[MS2] As2 Ba1 Ca2 O1 Sr1 in I4mm, No. 107: mean atomic volume = 25.7 Å^3/atom
[LDA] Cs1 Ge2 K1 Pd1 in P-6m2, No. 187: mean atomic volume = 38.6 Å^3/atom
[PET-MAD-S 1.6 (machine-learned potential)] ordered Zn0.2Hg0.8S0.2Te0.8 in Imm2, No. 44: mean atomic volume = 31.9 Å^3/atom
[PBEsol+U] calcium titanate (CaTiO3) in R-3, No. 148: mean atomic volume = 12.2 Å^3/atom; vs measured: CaTiO3 (Pnma): volume 11.17 Å³/atom (diffraction)
[AM05] wurtzite MgO in P63mc: mean atomic volume = 12.0 Å^3/atom; vs measured: MgO (Fm-3m): volume 9.34 Å³/atom (diffraction)
[HSE06] Sr3SnO4 in Amm2: mean atomic volume = 17.1 Å^3/atom
[AM05] Al1 Ca1 Nb1 O6 Sr1 in F-43m, No. 216: mean atomic volume = 11.5 Å^3/atom
[MACE-MPA-0 (machine-learned potential)] Cu3Au-type Ni3Sn: mean atomic volume = 12.9 Å^3/atom; vs measured: volume 13.03 Å³/atom (diffraction)
[SevenNet-l3i5 (machine-learned potential)] indium (In) in R-3m, No. 166: mean atomic volume = 27.7 Å^3/atom; vs measured: In (I4/mmm): volume 26.02 Å³/atom (diffraction)
[HSE06] CuAuHgSiSe4 in I-4: mean atomic volume = 24.0 Å^3/atom
[PBEsol] Cu2InGaS4 in I-4: mean atomic volume = 21.8 Å^3/atom
[r²SCAN] Cs2 O6 Sn1 Te1 in R3, No. 146: mean atomic volume = 19.8 Å^3/atom
[MACE-MPA-0 (machine-learned potential)] Cs2KRbAu4Se4 in Imm2, +1% uniaxial strain along [100] (remark: doubtful: it relaxed to a cell whose proportions differ from the given one's by over 8%): mean atomic volume = 38.2 Å^3/atom
[PBEsol] Co2SbAsS2 in P21: mean atomic volume = 14.9 Å^3/atom
[WC] ordered Hg0.25Zn0.75Te0.75S0.25 in Cm, No. 8: mean atomic volume = 26.9 Å^3/atom
[HSE06] PbSi4C in Imm2, -3.6% uniaxial strain along [010]: mean atomic volume = 18.8 Å^3/atom